DFT results

formula  space group  case  functional  remark  result  expt.
InS  R3m  -  PBE+rVV10L  -  calculated minimum direct band gap 0.731 eV  InS (orthorhombic, Pnnm): smallest direct gap = 2.58 eV (single crystal, 10 K, optical absorption)
Tl3AsSe3  No. 160  under biaxial strain of +2% in the (10-10) plane, other dimensions fixed  WC  -  me* 0.31 m0  -
WMo3S5Se3  Cm  +2.4% biaxial strain in the (100) plane  GFN1-xTB (tight binding)  -  me* 0.81 m0  -
hexagonal-diamond Ge  No. 194  +3.6% shear deformation between [11-20] and [0001]  Tersoff (force field)  without LO-TO splitting  highest phonon wavenumber at q = 0 (without LO–TO splitting) 337 cm-1  unstrained Ge (4-layer polytype, P63/mmc): highest zone-centre phonon = 299 cm⁻¹ (powder, Raman)
Ga3As2N  -  ultrathin sheet  HSE03  -  IP 4.98 eV  -
LaPt  No. 63  -  PBE  -  cell volume per atom 25.7 Å³/atom  -
A15 V3Si  -  biaxial ε∥ = -3%, (111) plane  AM05  -  electronic density of states near the Fermi level (within about 0.2 eV) 1.284 states/eV per atom; strain-induced change in total energy 23.23 meV atom⁻¹; avg. in-plane stress (+ = tension) -11.20 GPa  -
MoTiS2Te2  -  ultrathin sheet  PBEsol  doubtful  WF 4.75 eV  -
ordered Sc0.6In0.2Ga0.2N  No. 107  uniaxial strain ε = -0.5% along [001]  PBE  -  calculated minimum direct band gap 0.506 eV  -
ordered Al2Hf0.5Ti0.5O5  No. 38  -  r2SCAN  -  unit-cell edge length a 9.919 Å; b-axis lattice constant 3.611 Å; c-axis length 9.432 Å; volumetric mass density 4.859 g/cc; avg. NN distance rNN 1.863 Å; minimum first-shell distance around O 1.801 Å  -
TiSi6C7  No. 160  uniaxial strain ε = +1.5% along [0001]  GFN1-xTB (tight binding)  -  me* 1.77 m0  -
LaCuOSe  P4/nmm  -1% biaxial strain in the (110) plane  r²SCAN+D3(BJ)  -  me* 0.54 m0  -
Cr2Si2O7  No. 12  -  PBE+U  -  unit-cell edge length a 6.239 Å; b-axis lattice constant 8.396 Å; c-axis length 4.683 Å; lattice angle β of the conventional cell 101.5 °  -
ordered Hf0.5Ti0.5O2  No. 113  -  MACE-MPA-0 (machine-learned potential)  -  formation enthalpy -3.42 eV per atom  HfTiO4 (orthorhombic alpha-PbO2 type, disordered, Pbcn): formation enthalpy = -2034 kJ/mol (powder, 298 K, oxide-melt solution calorimetry with tabulated oxide enthalpies)
ordered In0.25Ga0.25Sc0.5N  No. 111  using the InGaAl2N4 cell parameters  HSEsol  -  calculated band gap 3.19 eV  -
Sn5CdO6  Pmm2  +0.5% biaxial strain in the (001) plane  LDA  doubtful  electronic density of states near the Fermi level (within about 0.4 eV) 0.129 states/eV per atom  -
ordered Si0.25Ge0.75  No. 187  uniaxial strain ε = +2% along [1-100]  LDA  -  strain-induced change in total energy 3.944 meV atom⁻¹; applied uniaxial stress (σ > 0 for tension) 2.962 GPa  -
HfSSe  -  ultrathin sheet  PBE  -  avg. NN distance rNN 2.601 Å; out-of-plane distance between the outermost atoms 3.021 Å; unit-cell edge length a 3.711 Å; ⟨dNN⟩ (Hf site, 6-fold coordination) 2.623 Å  -
Y3In4N7  No. 12  using the Y3Sc4N7 cell parameters  PBE  doubtful  hole effective mass (harmonic mean over directions) 0.627 m0  -
CdZn2O3  No. 119  biaxial ε∥ = +0.75%, (001) plane  PET-MAD-S 1.6+D3(BJ) (machine-learned potential)  without LO-TO splitting  highest phonon wavenumber at q = 0 (without LO–TO splitting) 530 cm-1  -
CaPbTi2O6  No. 25  -  PBEsol  -  volumetric mass density 5.772 g/cc; avg. NN distance rNN 1.964 Å; unit-cell edge length a 3.758 Å; b-axis lattice constant 7.595 Å; ⟨dNN⟩ (Ca site, 12-fold coordination) 2.764 Å  -
HfPt2S6  No. 12  -  PBE+D3(BJ)  -  formation enthalpy -0.83 eV per atom  -
Mg6ZnSe7  No. 166  -  PBE  -  me* 0.32 m0  -
Mn2PtPd5  No. 123  biaxial ε∥ = +1.6%, (110) plane  PET-OMat-S (machine-learned potential)  -  cell volume per atom 15.4 Å³/atom  -